Simulation summary

Compound, Space group, Case, Theory, Remark, Magnetization M [μB per atom], measured
rocksalt EuS, -, -1.6% uniaxial strain along [111], DFT (PBEsol), -, 3.47, unstrained EuS (Fm-3m): saturation moment per atom 3.45 μB
rhombohedral MnO, "R-3m, No. 166", -0.5% biaxial strain in the (0001) plane, WC, -, 0.00, -
orthorhombic LuVHg, "Fmm2, No. 42", -2% biaxial strain in the (010) plane, DFT (PBEsol), -, 0.00, -
rhombohedral InFeO₃, "R3c, No. 161", spins alternating (0001) planes, DFT (LDA), doubtful, 0.00, -
Ti3InN4, Pm-3m, on the lattice of Hf3InN4, DFT (LDA), -, 0.00, -
CuTeMoO6, -, sheet, DFT (PBEsol), -, 0.11, -
VPtTe4, P2/m, -, DFT (PBEsol), -, 0.27, -
monoclinic Na₂NiTiO₄, "P2/m, No. 10", +1.5% biaxial strain in the (100) plane, hybrid DFT (HSE06), -, 0.25, -
trigonal K₂Co₂Si₂O₇, "P-31m, No. 162", -, DFT (r2SCAN), -, 0.46, -
cubic Fe₃Sn, "Fm-3m, No. 225", -, DFT (PBEsol), -, 1.55, "Fe3Sn (P63/mmc): saturation moment per atom 1.7 μB (single crystal, 2 K, SQUID magnetometry)"
orthorhombic VFe₄, "Fmmm, No. 69", -, DFT (LDA), -, 1.64, -
orthorhombic CoNiF₄, "Cmmm, No. 65", -, PBE0, -, 0.17, -
hexagonal TiReSe₄, "P-6m2, No. 187", on the lattice of WReSe4, vdW-DF-cx, -, 0.00, -
orthorhombic SrCaMn₂O₅, "Pmmm, No. 47", -, DFT (PBE), -, 0.75, -
tetragonal BaEuGe₄P₄, "P4₂mc, No. 105", -, PBE+U, -, 0.70, -
rhombohedral Ca₂Mn₅Co₁₂, "R-3m, No. 166", -, DFT (PBE), -, 1.06, -